Calculated properties

CuAlSSe (Cc) | SevenNet-0 (machine-learned potential) (remark: without LO-TO splitting) | ω_max(Γ) 388 cm⁻¹
Cl2Ge, two-dimensional crystal | DFT (PBE) (remark: without LO-TO splitting) | ω_max(Γ) 254 cm⁻¹
α-NiS (P63/mmc, No. 194), +3.6% shear deformation between [11-20] and [1-100] | r2SCAN meta-GGA (remark: without LO-TO splitting) | ω_max(Γ) 297 cm⁻¹; vs measured: unstrained NiS (R3m): highest zone-centre phonon 370 cm⁻¹ (Raman)
Al2SSe (P-6m2, No. 187), (0001)-plane biaxial strain: -0.8% | PBE+D3(BJ) (remark: without LO-TO splitting) | ω_max(Γ) 490 cm⁻¹
Al2AsBP2 (Imm2, No. 44) | PET-MAD-S 1.6 (machine-learned potential) (remark: without LO-TO splitting) | ω_max(Γ) 628 cm⁻¹
CdCl2 (R-3m), -1.5% biaxial strain in the (0001) plane | DFT-LDA (remark: without LO-TO splitting) | ω_max(Γ) 237 cm⁻¹
HgPbSSe (Pmm2, No. 25) | PET-OMat-S (machine-learned potential) (remark: without LO-TO splitting) | ω_max(Γ) 196 cm⁻¹
BiLi2NbO6 (R-3, No. 148) | SevenNet-l3i5 (machine-learned potential) (remark: without LO-TO splitting) | ω_max(Γ) 724 cm⁻¹
MoSeTe, two-dimensional crystal | PET-OMAD-S (machine-learned potential) (remark: without LO-TO splitting) | ω_max(Γ) 324 cm⁻¹
NiCuAl2 (P4/mmm), +3.6% biaxial strain in the (001) plane, other dimensions held | DFT (PBEsol) (remark: without LO-TO splitting) | ω_max(Γ) 338 cm⁻¹
Ge3N8Si3 (R3, No. 146) | PET-OMat-S (machine-learned potential) (remark: without LO-TO splitting) | ω_max(Γ) 878 cm⁻¹
GaAlAsSb (R3m), +2% biaxial strain in the (0001) plane | PET-MAD-S 1.6+D3(BJ) (machine-learned potential) (remark: without LO-TO splitting) | ω_max(Γ) 333 cm⁻¹
SrCaZr2O6 (Imm2) | rigid-ion Morse (force field) (remark: without LO-TO splitting) | ω_max(Γ) 928 cm⁻¹
antifluorite Rb2Se (Fm-3m), +0.8% biaxial strain in the (110) plane | DFT (PBE) (remark: without LO-TO splitting) | ω_max(Γ) 93 cm⁻¹
AuPd2 (P-3m1, No. 164), at the lattice parameters of AuAg2 | PET-OMAD-S (machine-learned potential) (remark: without LO-TO splitting) | ω_max(Γ) 156 cm⁻¹
WZ AlAs | PBE+D3(BJ) (remark: without LO-TO splitting) | ω_max(Γ) 363 cm⁻¹; vs measured: AlAs (zinc blende, F-43m): highest zone-centre phonon 363 cm⁻¹ (Raman)
NbS2, two-dimensional crystal, in-plane εxx = εyy = +1% | GFN1-xTB (tight binding) (remark: without LO-TO splitting) | ω_max(Γ) 335 cm⁻¹
As2CaPd2 (I4/mmm, No. 139), (001)-plane biaxial strain: +1% | DFT (PBEsol) (remark: without LO-TO splitting) | ω_max(Γ) 246 cm⁻¹
Mo2S3Se (P3m1, No. 156), uniaxially strained by +0.5% along [11-20] | PBE+D3(BJ) (remark: without LO-TO splitting) | ω_max(Γ) 460 cm⁻¹
NbZr3O8 (I4/mmm) | MACE-MPA-0 (machine-learned potential) (remark: without LO-TO splitting) | ω_max(Γ) 632 cm⁻¹
Se2Sn, two-dimensional crystal, in-plane εxx = εyy = +2.4% | DFT-LDA (remark: without LO-TO splitting) | ω_max(Γ) 251 cm⁻¹
CdHgMg2Se4 (Pmm2, No. 25), +4.5% shear deformation between [010] and [100] | PET-OMAD-S (machine-learned potential) (remark: without LO-TO splitting) | ω_max(Γ) 277 cm⁻¹
Al5GaN6 (Pm, No. 6) | PET-OMAD-S (machine-learned potential) (remark: without LO-TO splitting) | ω_max(Γ) 771 cm⁻¹
LaAg2 (P6/mmm) | DFT-LDA (remark: without LO-TO splitting) | ω_max(Γ) 160 cm⁻¹
AsBiSTe2 (R3m, No. 160) | PBE+D3(BJ) (remark: without LO-TO splitting) | ω_max(Γ) 206 cm⁻¹
FeRu (P4/mmm, No. 123), uniaxially strained by -1% along [100] | SevenNet-l3i5 (machine-learned potential) (remark: without LO-TO splitting) | ω_max(Γ) 309 cm⁻¹
AlInN2 (P3m1, No. 156), uniaxially strained by +0.75% along [1-100] | DFT (PBEsol) (remark: without LO-TO splitting) | ω_max(Γ) 704 cm⁻¹
AsSbSe2Te, two-dimensional crystal | DFT (PBEsol) (remark: without LO-TO splitting) | ω_max(Γ) 217 cm⁻¹
B2 CoAl (Pm-3m) | DFT (PBE) (remark: without LO-TO splitting) | ω_max(Γ) 326 cm⁻¹
HfO4Sn (Cmmm, No. 65) | DFT (PBEsol) (remark: doubtful; without LO-TO splitting) | ω_max(Γ) 762 cm⁻¹
S4SnTi (P-3m1, No. 164), (0001)-plane biaxial strain: -1.6% | DFT-LDA (remark: without LO-TO splitting) | ω_max(Γ) 385 cm⁻¹
NbP2Ta (Imm2, No. 44), (010)-plane biaxial strain: -1% | DFT-LDA (remark: without LO-TO splitting) | ω_max(Γ) 411 cm⁻¹